Formula; Space group; System; Functional; Remark; Result; observed
HfS₂; No. 194; -; rev-vdW-DF2; without LO-TO splitting; highest-frequency Γ mode without LO–TO splitting 374 1/cm; HfS2 (1T, P-3m1): highest zone-centre phonon 337.4 cm⁻¹ (single crystal, 300 K, Raman scattering)
VRu₂NiSi₂; No. 26; -; DFT (PBE); -; E_form -0.48 eV atom⁻¹; -
GdCo₅; No. 191; uniaxial [0001] strain of -1.5%; WC; -; "mean density of states in a window of roughly ±0.2 eV centred on E_F 1.692 states/eV per atom; spin polarisation in the vicinity of the Fermi level -77.08 %; highest spin moment of any atom 6.773 Bohr magnetons"; -
Ca2CoAg; P4/mmm; -; PET-OMat-S (machine-learned potential); -; volume 22.7 Å3/atom; -
TiSiO₄; No. 216; -; DFT (PBEsol); -; "longitudinal acoustic velocity (polycrystalline average) 8.937 km/s; shear sound speed (polycrystalline) 3.695 km/s; Debye temperature from elastic wave velocities 454.1 K"; -
GeSi₄C₅; No. 156; -; r2SCAN meta-GGA; -; computed bandgap energy 1.81 eV; -
dhcp Al; -; [1-100]–[11-20] shear strain: +2.25%; DFT-LDA; -; "mean density of states in a window of roughly ±0.2 eV centred on E_F 0.400 states/eV per atom; average band velocity magnitude at E_F 12.99 10⁵ m/s; strain energy per atom 0.629 meV per atom; τ 0.731 GPa"; -
Ni₂GeSi; No. 31; -; revPBE; doubtful: it includes the strain energy of another functional's geometry; E_form -0.35 eV atom⁻¹; -
CSi₂O₆; No. 5; -; PBEsol+D3(BJ); -; computed E_g^dir 6.525 eV; -
W2CrS6O3; Cmmm; -; DFT (PBEsol); -; computed bandgap energy 0.00 eV; -
Sr2Hf2O5Te; I422; at 6 GPa; r2SCAN meta-GGA; -; CBM effective mass 0.91 m_0; -
Si2N2O; Cmc21; +0.5% biaxial strain in the (001) plane; PBE0@PBE; -; computed E_g^dir 7.072 eV; -
CoCu2Ga; P4mm; on the lattice of CoCu2Al; DFT (PBEsol); -; "average distance from each atom to its closest neighbor 2.425 Å; ⟨d⟩ from the Ga site to its 14 NNs 2.631 Å"; -
TlSe; No. 140; -; DFT-LDA; doubtful; "Voigt–Reuss–Hill shear modulus 15.23 GPa; Young's modulus (Voigt–Reuss–Hill average) 39.90 GPa; elastic tensor component C11 52.55 GPa; elastic tensor component C12 22.37 GPa; elastic tensor component C13 23.31 GPa; elastic tensor component C33 76.03 GPa"; -
Hf₃Si₃N₈; No. 146; uniaxial [0001] strain of +2.25%; DFT (PBE); -; "a 9.190 Å; c-axis length 6.864 Å; mass density 7.262 g/cc; average distance from each atom to its closest neighbor 1.815 Å; d_min(Hf–first shell) 1.971 Å; d_max from Hf to its first coordination shell 2.262 Å"; -
hcp Ta; -; -; rSCAN; -; volume 18.5 Å3/atom; Ta (P-421m): volume 18.44 Å³/atom (295 K, diffraction)
ZrGe₄SiN₈; No. 12; -; PET-OMat-S (machine-learned potential); -; volume 10.6 Å3/atom; -
Y₂GaN₃; No. 139; -; r2SCAN meta-GGA; -; volume 13.3 Å3/atom; -
MgPtTiO4; Imma; +1% uniaxial strain along [001]; DFT (PBEsol); -; volume 11.9 Å3/atom; -
MAX-phase Cr₂AlC; -; -; r2SCAN meta-GGA; -; E_form -0.07 eV atom⁻¹; -
In₃GaSe₃S; No. 156; (0001)-plane biaxial strain: +1%; PET-MAD-S 1.6+D3(BJ) (machine-learned potential); -; volume 27.7 Å3/atom; -
Nb₃S₄; No. 176; -; vdW-DF; -; mean density of states in a window of roughly ±0.4 eV centred on E_F 0.490 states/eV per atom; -
In₅GaAs₆; No. 115; pressurized to 0.5 GPa; DFT (PBEsol); without LO-TO splitting; highest-frequency Γ mode without LO–TO splitting 241 1/cm; -
ZnSiN₂; No. 187; pressurized to 1.5 GPa; PBE+D3(BJ); -; "a 3.135 Å; c-axis length 5.355 Å; mass density 4.427 g/cc; average distance from each atom to its closest neighbor 1.810 Å; d_min(Zn–first shell) 1.810 Å; d_max from Zn to its first coordination shell 1.810 Å"; -
InGa₂N₂Sb; No. 44; (001)-plane biaxial strain: -1%; DFT (PBEsol); -; "a 3.154 Å; lattice parameter b 12.05 Å; c-axis length 5.303 Å; mass density 6.658 g/cc; average distance from each atom to its closest neighbor 2.147 Å; d_min(Ga–first shell) 1.912 Å"; -
Fe₆PtNi; No. 123; -; DFT (PBEsol); -; magnetization M 2.11 μ_B/atom; -
Li2InBiS4; C2/m; -; DFT (PBEsol); -; hole effective mass m_h* harmonically averaged over directions 0.541 m_0; -
NbOTe; No. 31; -; r2SCAN meta-GGA; -; mean density of states in a window of roughly ±0.2 eV centred on E_F 0.618 states/eV per atom; -
Fe; No. 139; -; DFT (PBE); -; volume 10.8 Å3/atom; Fe (Im-3m): volume 11.76 Å³/atom (298 K, diffraction)
Na2TeO3; Pma2; +1.5% uniaxial strain along [100], other dimensions held; r2SCAN meta-GGA; doubtful: it includes the strain energy of another functional's geometry; strain energy per atom 1.947 meV per atom; -
LiGaTe2; R3m; -; DFT-LDA; -; "mean density of states in a window of roughly ±0.2 eV centred on E_F 0.445 states/eV per atom; average band velocity magnitude at E_F 5.723 10⁵ m/s"; -
Sn₃Ge₇; No. 8; -; DFT (PBE); -; mean density of states in a window of roughly ±0.2 eV centred on E_F 0.083 states/eV per atom; -